Simulation summary

r²SCAN run on AgTeF₆ (space group Fm3̄m) finished: volume = 19.9 Å³ per atom
OFR2 run on Ge₃Se₂O₄ (space group P1) finished: volume = 17.2 Å³ per atom
SevenNet-l3i5 (machine-learned potential) run on Tm₂Ni₂Al (space group Immm) finished: volume = 18.2 Å³ per atom
GGA-PBEsol run on Rh5CuAl6 (space group Immm) finished: volume = 13.1 Å³ per atom
vdW-DF-cx run on monoclinic Li2ZrO3 (space group C2/c) finished: volume = 10.2 Å³ per atom
GGA-PBEsol run on YbCeSe₃ (space group Cmcm) finished: volume = 25.2 Å³ per atom [observed: volume = 25.98 Å³/atom (diffraction)]
HSE06 run on HgZn2S3 (space group P3m1) finished: volume = 21.8 Å³ per atom
PET-OMat-S (machine-learned potential) run on Ta2Nb3Ge (space group Cmmm) finished: volume = 17.8 Å³ per atom
HSE06 run on Pb₄SnS₂Se₃ (space group Cm) finished: volume = 27.8 Å³ per atom
HISS run on Ti₂CoNiGe₂ (space group Pmc2₁) finished: volume = 13.3 Å³ per atom
r2SCAN+D3(BJ) run on HfSeTe (space group Cm) finished: volume = 28.3 Å³ per atom
r²SCAN run on HfRu₂Si₂ (space group I4/mmm) finished: volume = 15.3 Å³ per atom